Calculations on TaPt [P4/mmm] with AM05 yield a calculated band gap of 0.00 eV. Experimentally, TaPt (phase not stated) has a band gap of 0 eV (a metal, no gap).
With HISS, we obtain for Ni5PTe2 [I4/mmm] a calculated band gap of 0.00 eV.
Calculations on Zr4ZnGa [I422] with PBEsol yield a calculated band gap of 0.00 eV.
Calculations on AgBS2 [I-42d] (-1% biaxial strain in the (001) plane) with PBEsol+D3(BJ) yield a calculated band gap of 1.92 eV.
Calculations on Cs2CaI4 [I4/mmm] (+1.6% biaxial strain in the (001) plane) with HSE06 yield a calculated band gap of 4.72 eV.
Calculations on Y2GeMoO8 [I-4] with HSE06 yield a calculated band gap of 4.03 eV.
With LDA, we obtain for AuSeCl [P-1] a calculated band gap of 0.51 eV.
Calculations on calcium trisulfide [Aea2] (-1.5% biaxial strain in the (001) plane) with PBE0 yield a calculated band gap of 2.62 eV.
With LDA, we obtain for Al3AsSb2 [I-4m2] a calculated band gap of 0.82 eV.
With HSE06, we obtain for NaLiCl2 [Amm2] a calculated band gap of 6.40 eV.
Calculations on tricopper silicide [P4/mmm] with PBEsol yield a calculated band gap of 0.00 eV.
Calculations on Ga3Al2N5 [I-4m2] (at 4 GPa) with r2SCANh yield a calculated band gap of 3.82 eV. Measurements on Al0.4Ga0.6N (alloy, wurtzite, P63mc) find a band gap of 4.22 eV (film, 295 K, optical transmission).